{"compound": "MgLu2SiO6", "space_group": "R-3", "method": "DFT-PBEsol", "remark": "doubtful: two programs disagree under PBEsol", "static relative permittivity": 23.8}
{"compound": "ordered K0.5Rb0.5HI2", "space_group": "No. 97", "method": "r2SCAN+D3(BJ)-ATM", "static relative permittivity": 8.9}
{"compound": "Rb2In2As2O", "space_group": "No. 12", "method": "DFT-PBEsol", "remark": "doubtful", "static relative permittivity": 14.4}
{"compound": "BeBiO3", "space_group": "No. 146", "method": "DFT-r2SCAN", "static relative permittivity": 16.6}
{"compound": "K2CdZrO4", "space_group": "No. 82", "system": "same cell size and shape as K2CdTiO4", "method": "DFT-r2SCAN", "static relative permittivity": 7.8}
{"compound": "CsRb3HFBr2", "space_group": "No. 6", "method": "DFT-r2SCAN", "static relative permittivity": 6.9}
{"compound": "Ca3MgPSbI2", "space_group": "No. 6", "system": "same cell size and shape as Ca3MgPAsI2", "method": "DFT-r2SCAN", "remark": "doubtful", "static relative permittivity": 11.3}
{"compound": "Al2Te3", "space_group": "No. 8", "method": "DFT-PBEsol", "remark": "doubtful", "static relative permittivity": 10.9}
{"compound": "ordered BaZr0.5Ti0.5N2", "space_group": "No. 82", "method": "DFT-PBEsol", "static relative permittivity": 20.1}
{"compound": "CdZn5S4Se2", "space_group": "No. 156", "system": "[0001]–[11-20] shear strain: +2.25%", "method": "DFT-r2SCAN", "static relative permittivity": 9.0}
{"compound": "Ba2La2Ag2SeS5", "space_group": "Cm", "system": "on the lattice of Sr2La2Ag2SeS5", "method": "DFT-PBEsol", "remark": "doubtful", "static relative permittivity": 15.5}
{"compound": "ZnScInSSe3", "space_group": "No. 1", "method": "DFT-r2SCAN", "static relative permittivity": 9.5}
{"compound": "Li2ThSnSe4", "space_group": "No. 10", "method": "DFT-PBEsol", "remark": "doubtful", "static relative permittivity": 33.8}
{"compound": "ordered Mg2Ta0.5Nb0.5N3", "space_group": "No. 8", "method": "DFT-r2SCAN", "static relative permittivity": 9.8}
{"compound": "MgGa2Te4", "space_group": "I-4", "method": "DFT-PBEsol", "static relative permittivity": 12.0}
{"compound": "PbZn2CdSe2Te2", "space_group": "No. 8", "method": "DFT-PBEsol", "static relative permittivity": 27.3}
{"compound": "RbTaO3", "space_group": "No. 221", "method": "DFT (LDA)", "static relative permittivity": 377.5, "experiment": "static permittivity 1500 (300 K, LCR meter)"}
{"compound": "NaYOsH6", "space_group": "No. 216", "method": "PBEsol+D3(BJ)", "static relative permittivity": 11.1}
{"compound": "Ti3Si4C7", "space_group": "No. 160", "system": "biaxially strained by +1% in the (10-10) plane", "method": "DFT-r2SCAN", "static relative permittivity": 17.3}
{"compound": "ZrRhAs", "space_group": "F-43m", "method": "DFT-r2SCAN", "static relative permittivity": 21.4}
{"compound": "ordered CsGaBr1.5Cl1.5", "space_group": "No. 1", "method": "DFT-PBEsol", "static relative permittivity": 5.9}
{"compound": "KAgF6", "space_group": "R-3m", "system": "at 1.5 GPa", "method": "DFT-r2SCAN", "static relative permittivity": 4.8}
{"compound": "KBe2BO3F2", "space_group": "R32", "method": "DFT-PBEsol", "static relative permittivity": 5.7}
{"compound": "TiSn2O6", "space_group": "No. 162", "method": "DFT-r2SCAN", "static relative permittivity": 33.3}